Computed values

Crystal & Symmetry & System & Functional & Remark & Result & measured \\
\hline
NbC & P$\bar{6}$m2, hexagonal & constrained to the NbN lattice & PET-OMAD-S (machine-learned potential) & - & wavenumber of the lowest-lying optical phonon at the Brillouin zone centre (negative if imaginary) 482.0 cm^-1 & - \\
B2 IrAl & Pm-3m & - & LDA & doubtful & DOS near E$_F$ (about ±0.2 eV) 0.277 states/eV per atom & - \\
Sn3ZnO4 & - & sheet, +1.5% biaxial strain in its plane & HSE06@PBE & doubtful & valence band maximum below the vacuum level 5.9 eV & - \\
In$_3$Al$_3$N$_4$P$_2$ & P3m1, trigonal & - & PBE+D3 & - & DOS near E$_F$ (about ±0.4 eV) 0.200 states/eV per atom & - \\
Zr$_3$S$_2$Se$_4$ & P$\bar{3}$m1, trigonal & - & LDA & doubtful: it includes the strain energy of another functional's geometry & ΔE$_f$ -1.5 eV atom⁻¹ & - \\
Hf$_2$ZrTiSi$_4$ & Pm, monoclinic & biaxial ε$_∥$ = -0.75%, (100) plane & PBEsol & - & DOS near E$_F$ (about ±0.2 eV) 0.270 states/eV per atom; elastic strain energy 2.030 meV per atom; average in-plane stress (σ$_{xx}$ + σ$_{yy}$)/2 (tensile > 0) -2.572 GPa & - \\
NaLiSbNbS$_6$ & R3, rhombohedral & +4.5% [0001] uniaxial strain & PBE & - & elastic strain energy 3.479 meV per atom; uniaxial stress σ (positive in tension) 1.012 GPa & - \\
InLiO & P4/mmm, tetragonal & (110) in-plane biaxial strain of +4.5%, no out-of-plane cell relaxation & rSCAN & - & DOS near E$_F$ (about ±0.2 eV) 0.148 states/eV per atom; elastic strain energy 30.71 meV per atom; average in-plane stress (σ$_{xx}$ + σ$_{yy}$)/2 (tensile > 0) 7.743 GPa & - \\
PbVN$_2$ & R$\bar{3}$m, rhombohedral & - & PBE & - & mean Fermi velocity ⟨v$_F$⟩ 4.696 10⁵ m/s & - \\
Ca$_2$BiTaO$_6$ & Pmm2, orthorhombic & - & r2SCAN+rVV10 & doubtful: it includes the strain energy of another functional's geometry & ΔE$_f$ -2.6 eV atom⁻¹ & - \\
Ga$_5$BAs$_6$ & P3m1, trigonal & - & GFN1-xTB (tight binding) & - & V/N 22 Å³/atom & - \\
cubic perovskite SrFeO$_3$ & - & antiferromagnetic order between adjacent (110) planes & PBEsol & - & DOS near E$_F$ (about ±0.4 eV) 0.306 states/eV per atom; largest atomic spin magnetic moment 2.884 μ_B; relative energy vs. the run started from ferromagnetic order 182.8 meV per Fe atom & SrFeO3 (cubic perovskite, Pm-3m): ordered moment 2.7 μB (for Fe, spiral order, near-stoichiometric oxygen) \\
Ge$_3$Si & P3m1, trigonal & - & GFN1-xTB (tight binding) & without LO-TO splitting & maximum zone-center phonon frequency (no LO-TO splitting) 323 cm^-1 & - \\
PtNi$_7$Ge$_7$Si & Cm, monoclinic & - & PBE & - & DOS near E$_F$ (about ±0.4 eV) 0.306 states/eV per atom & - \\
tetragonal perovskite BaTiO$_3$ & - & - & MACE-MPA-0+D3(BJ) (machine-learned potential) & - & V/N 13 Å³/atom & volume 12.85 Å³/atom (diffraction) \\
GaAl2BN4 & Ama2 & - & PBE & - & harmonic average of the effective mass of holes over crystal directions 0.603 mₑ; total energy with respect to the I$\bar{4}$-ordered phase 3.201 meV per atom & - \\
Ti3Cr2N5 & C2/m & +1.6% biaxial strain in the (010) plane & PBE & - & DOS near E$_F$ (about ±0.2 eV) 0.378 states/eV per atom; spin polarization around the Fermi energy -9.83 %; largest atomic spin magnetic moment 2.454 μ_B & - \\
CoNiGeSi & P4mm, tetragonal & - & PBEsol & - & ΔE$_f$ -0.4 eV atom⁻¹ & - \\
InGaP2 & P3m1 & - & PBE+D3 & doubtful: it includes the strain energy of another functional's geometry & ΔE$_f$ -0.3 eV atom⁻¹ & - \\
SrAu2Se4 & I41/a & - & LDA & - & computed direct gap E$_g$,dir 0.481 eV & - \\
ZrNb$_2$MoN$_4$ & P$\bar{3}$m1, trigonal & (11$\bar{2}$0) in-plane biaxial strain of +2%, no out-of-plane cell relaxation & PBEsol & - & DOS near E$_F$ (about ±0.2 eV) 0.376 states/eV per atom; average in-plane stress (σ$_{xx}$ + σ$_{yy}$)/2 (tensile > 0) 14.41 GPa & - \\
WMoSe$_2$Te$_2$ & P$\bar{6}$m2, hexagonal & - & PBE+D3(BJ) & - & ΔE$_f$ -0.4 eV atom⁻¹ & - \\
FeMn$_2$O$_4$ & Imm2, orthorhombic & - & PBE+U & - & ΔE$_f$ -1.9 eV atom⁻¹ & - \\
SnO2 & I-4 & - & PBE & - & V/N 24 Å³/atom & SnO2 (P42/mnm): volume 11.91 Å³/atom (diffraction) \\
TiMo$_2$SnS$_8$ & C2/m, monoclinic & biaxial ε$_∥$ = +0.8%, (001) plane & r2SCAN & - & V/N 21 Å³/atom & - \\
SrSnS3 & R3m & at 2 GPa & PBE & - & relative volume change -3.801 % & - \\
Al$_7$InN$_4$P$_4$ & Cm, monoclinic & biaxial ε$_∥$ = +3%, (010) plane & LDA & - & elastic strain energy 21.32 meV per atom; average in-plane stress (σ$_{xx}$ + σ$_{yy}$)/2 (tensile > 0) 7.390 GPa & - \\
chalcopyrite ZnGeAs$_2$ & - & (001) in-plane biaxial strain of +4.5%, no out-of-plane cell relaxation & SevenNet-l3i5 (machine-learned potential) & - & elastic strain energy 35.34 meV per atom; average in-plane stress (σ$_{xx}$ + σ$_{yy}$)/2 (tensile > 0) 4.819 GPa & - \\
Pd$_2$As & Cmc2$_1$, orthorhombic & (001) in-plane biaxial strain of +1.5%, no out-of-plane cell relaxation & LDA & - & computed band gap 0.0 eV & unstrained Pd2As (Fe2P type (C22), P-62m): band gap 0 eV (a metal, no gap) \\
SrNi$_5$ & P6/mmm, hexagonal & - & PET-OMat-S (machine-learned potential) & - & ΔE$_f$ 0.0 eV atom⁻¹ & - \\
TiO$_2$ & P6$_2$22, hexagonal & - & PBEsol & - & CBM effective mass 1.15 mₑ & TiO2 (anatase, I41/amd): electron mass 1 m_e (approximate) \\
NaSb & P2$_1$/c, monoclinic & - & LDA & - & computed band gap 0.3 eV & band gap 0.82 eV \\